Simulation summary

Calculations on chalcopyrite NaPN$_{2}$ [I$\bar{4}$2d, No. 122] with PET-MAD-S 1.6 (machine-learned potential) yield an atomic volume of 10.7 Å3/atom. In experiments on it, the volume is 10.78 Å³/atom (diffraction). With DFT (PBE), we obtain for hcp lanthanum (P = 8 GPa) a ⟨v$_{F}$⟩ of 4.047 10⁵ m/s. With GW (G0W0@PBE), we obtain for BAlN$_{2}$ [P$\bar{4}$m2, No. 115] a calculated minimum vertical band gap of 4.523 eV. Calculations on InAl2P2As [I-4m2] (+3% biaxial strain in the (001) plane) with HSE06@PBE yield a calculated energy gap of 2.02 eV. With DFT (PBE), we obtain for MoVC$_{2}$ [R3m, No. 160] a calculated energy gap of 0.00 eV. Calculations on AgSn$_{3}$ [I4/mmm, No. 139] with DFT (PBEsol) (remark: without LO-TO splitting) yield a highest phonon wavenumber at q = 0 (without LO–TO splitting) of 125 1/cm. Calculations on α-nickel(II) sulfide (-1.6% strain applied along the [1$\bar{1}$00] axis) with DFT (PBEsol) yield a lattice constant a of 3.374 Å, a c of 5.087 Å, a volumetric mass density of 5.929 g/cm3, a ⟨d$_{NN}$⟩ of 2.318 Å, a shortest Ni nearest-neighbour distance of 2.318 Å and a d$_{max}$ from Ni to its first coordination shell of 2.544 Å. Experiment gives unstrained NiS (NiAs type, P63/mmc) a density of 5.5 g/cm³. Experiment gives unstrained NiS (β, NiAs type, P63/mmc) a = 3.438, c = 5.348 Å (prepared at 700 °C, X-ray powder diffraction). With DFT (PBE), we obtain for fluorite-type vanadium dihydride (-0.5% isotropic strain within the (001) plane) a mean density of states in a window of roughly ±0.2 eV centred on E$_{F}$ of 0.481 states/eV per atom, a ⟨v$_{F}$⟩ of 3.387 10⁵ m/s, a ħω_p (directional average) of 5.009 eV, a basal-plane Drude plasma energy ħω_p of 4.987 eV, a c-axis Drude plasma frequency of 5.053 eV and a ⟨ρλ⟩ (orientational average) of 7.173 10⁻¹⁶ Ω m². With HSE06@PBE, we obtain for K2MoO4 [Fd-3m] a calculated minimum vertical band gap of 6.483 eV. With DFT (PBEsol), we obtain for cubic boron arsenide [F$\bar{4}$3m, No. 216] (+0.8% strain applied along the [001] axis) a polycrystalline longitudinal elastic wave velocity v$_{l}$ of 7.682 km s⁻¹, a shear sound speed (polycrystalline) of 4.951 km s⁻¹ and a θ$_{D}$^el of 677.6 K. Measurements on unstrained BAs (zincblende, F-43m) find a Debye temperature of 800 K. With revTPSS, we obtain for Li$_{2}$AuIn [F$\bar{4}$3m, No. 216] an atomic volume of 16.6 Å3/atom. In the lab, it shows a volume of 16.90 Å³/atom (diffraction). With DFT (PBEsol), we obtain for LaRu$_{2}$Si$_{2}$ [I4/mmm, No. 139] an atomic volume of 17.4 Å3/atom. With DFT (LDA), we obtain for B$_{2}$NP [P$\bar{4}$m2, No. 115] (remark: without LO-TO splitting) a highest phonon wavenumber at q = 0 (without LO–TO splitting) of 938 1/cm. With DFT (LDA), we obtain for Mo3Cu [Pm-3m] an E$_{f}$ of 0.18 eV atom⁻¹. Calculations on half-Heusler LiGaSi (lattice fixed to that of LiAlSi) with hybrid DFT (HSE06) yield a calculated energy gap of 0.58 eV. Calculations on SbAuPdSn [P3m1, No. 156] with DFT (LDA) yield an E$_{f}$ of -0.35 eV atom⁻¹.